First-principles data

Formula	Symmetry	lab value	Method	Result
Cr-Pt compound CrPt$_{5}$	P4/mmm	-	r2SCAN	V/N 15.0 Å3/atom
hcp metallic silver	-	volume 17.81 Å³/atom (diffraction)	PBEsol	V/N 16.7 Å3/atom
lunar caustic	P2$_{1}$2$_{1}$2	-	HSE06	calculated electronic band gap 3.54 eV
tin platinum selenide SnPt$_{2}$Se$_{6}$	P-3m1	-	r²SCAN+D3(BJ)	E$_{f}$ -0.44 eV/atom